Computed values

With HSE06, we obtain for rhombohedral cadmium sulfide (Cd4S3) in R-3m, no. 166 a density of states within about 0.2 eV of the Fermi level of 0.101 states/eV per atom. Calculations on hexagonal Ru-Ni compound Ru9Ni in P-6m2, no. 187 (-3.6% (0001) biaxial strain) with vdW-DF3-opt1 (remark: doubtful: the k-mesh, or the interpolation on it, may be too coarse) yield a density of states within about 0.2 eV of the Fermi level of 0.880 states/eV per atom. Calculations on tetragonal Nb-Ru-Al compound Nb4Ru5Al in P4/mmm, no. 123 (lattice parameters set to Mo4Ru5Al values) with LDA yield a density of states within about 0.2 eV of the Fermi level of 1.046 states/eV per atom. Calculations on orthorhombic Ag-Au-Cu compound Ag2AuCu5 in Amm2, no. 38 with r2SCAN+D3(BJ) yield a density of states within about 0.2 eV of the Fermi level of 0.268 states/eV per atom. With PBEsol, we obtain for rhombohedral chromium gallium nitride (Cr2GaN) in R-3m, no. 166 a density of states within about 0.2 eV of the Fermi level of 1.048 states/eV per atom, a mean Fermi velocity of 2.399 10⁵ m/s, a spin polarisation near the Fermi level of -14.98 %, a largest spin moment on one atom of 0.321 μB and an energy relative to the P63/mmc structure of 32.25 meV/atom. In the lab, Cr2GaN (P63/mmc) shows an ordered moment of 1.56 μB (for Cr, 6 K, neutron powder diffraction). Calculations on orthorhombic Sb2STe2 in Imm2, no. 44 (lattice parameters set to In2STe2 values) with TPSS yield a density of states within about 0.2 eV of the Fermi level of 0.336 states/eV per atom. With r2SCAN, we obtain for hexagonal niobium iron antimonide (Nb6FeSb2) in P-62m, no. 189 (lattice parameters set to Zr6FeSb2 values) a density of states within about 0.2 eV of the Fermi level of 0.828 states/eV per atom. Calculations on tetragonal Co-Ga-Al compound Co5Ga4Al in P4/mmm, no. 123 (uniaxially strained by +1.5% along [110]) with MS-B86bl (remark: doubtful: the average over energy may be far from the value at the Fermi level itself, and can even change the other way) yield a density of states within about 0.2 eV of the Fermi level of 0.579 states/eV per atom. With TPSS, we obtain for B2 RhAl in Pm-3m a density of states within about 0.2 eV of the Fermi level of 0.291 states/eV per atom and a mean Fermi velocity of 5.421 10⁵ m/s. With PBEsol, we obtain for trigonal GaAlNBi in P3m1, no. 156 a density of states within about 0.2 eV of the Fermi level of 0.287 states/eV per atom. With PBEsol+SOC, we obtain for BaMn2In2 in I4/mmm a density of states within about 0.2 eV of the Fermi level of 1.075 states/eV per atom, a largest spin moment on one atom of 3.724 μB and a largest orbital moment on one atom, in size of 0.003 μB. Calculations on SrAuCdGe2 in I-4m2 with LAK yield a density of states within about 0.2 eV of the Fermi level of 0.216 states/eV per atom.